At the r²SCAN+rVV10 level, CH3O3 (space group #14) shows an E_form of -1.09 eV atom⁻¹. Experiment gives it a formation enthalpy of -1426 kJ/mol for C2H6O6 (298 K, combustion calorimetry).

At the r2SCAN level, Ga20Pd11U4 (space group #12) shows an E_form of -0.57 eV atom⁻¹.